Computed values

DFT-r2SCAN gives beta-mercury tetraborate (300 K) a lattice thermal conductivity (a) of 4.4 W/(m K), a lattice thermal conductivity (b) of 8.9 W/(m K) and a lattice thermal conductivity (c) of 8.1 W/(m K).
Experimentally, CrSiTe3 (R-3) has a thermal conductivity of 1.15 W/(m K) (polycrystal, 95% dense, 295 K, laser flash). r²SCAN+rVV10 gives rhombohedral chromium silicon telluride (space group R-3, no. 148) (300 K) a lattice thermal conductivity of 11 W/(m K), an isotopically pure lattice thermal conductivity of 11 W/(m K), a lattice thermal conductivity in 100 nm grains of 5.3 W/(m K), a lattice thermal diffusivity of 7.8 mm²/s, an isochoric heat capacity of 1.38 MJ/(m³ K) and a heat capacity weighted anharmonic linewidth percent of frequency of 0.72.
DFT-r2SCAN gives orthorhombic CaB4S7 (space group Pmn21, no. 31) (300 K) a lattice thermal conductivity of 2.7 W/(m K), an isotopically pure lattice thermal conductivity of 2.8 W/(m K), a lattice thermal conductivity in 100 nm grains of 2.3 W/(m K), a lattice thermal diffusivity of 1.4 mm²/s, an isochoric heat capacity of 1.93 MJ/(m³ K) and a heat capacity weighted anharmonic linewidth percent of frequency of 2.5.
r²SCAN+rVV10 gives trigonal CdNa2TeS (space group P3m1, no. 156) (300 K) a lattice thermal conductivity (a) of 1.3 W/(m K), a lattice thermal conductivity (b) of 1.3 W/(m K) and a lattice thermal conductivity (c) of 0.82 W/(m K).
DFT-r2SCAN predicts that Ca2Hf3O8 (space group C2/m) (at 300 K) has a lattice thermal conductivity (a) of 5.6 W/(m K), a lattice thermal conductivity (b) of 7.2 W/(m K) and a lattice thermal conductivity (c) of 9.0 W/(m K).
DFT-r2SCAN gives orthorhombic PdCa2F6 (space group Cmce, no. 64) (300 K) a lattice thermal conductivity (a) of 3.5 W/(m K), a lattice thermal conductivity (b) of 4.2 W/(m K) and a lattice thermal conductivity (c) of 4.1 W/(m K).
r²SCAN+U predicts that spinel ZFO (600 K) has a lattice thermal conductivity of 8.7 W/(m K), an isotopically pure lattice thermal conductivity of 8.8 W/(m K), a lattice thermal conductivity in 100 nm grains of 5.1 W/(m K), a lattice thermal diffusivity of 2.4 mm²/s, an isochoric heat capacity of 3.59 MJ/(m³ K) and a heat capacity weighted anharmonic linewidth percent of frequency of 4.3.
r²SCAN+rVV10 gives monoclinic AlGaSe3 (space group Cc, no. 9) (600 K) a lattice thermal conductivity of 2.9 W/(m K), an isotopically pure lattice thermal conductivity of 2.9 W/(m K), a lattice thermal conductivity in 100 nm grains of 1.9 W/(m K), a lattice thermal diffusivity of 1.8 mm²/s, an isochoric heat capacity of 1.64 MJ/(m³ K) and a heat capacity weighted anharmonic linewidth percent of frequency of 2.2.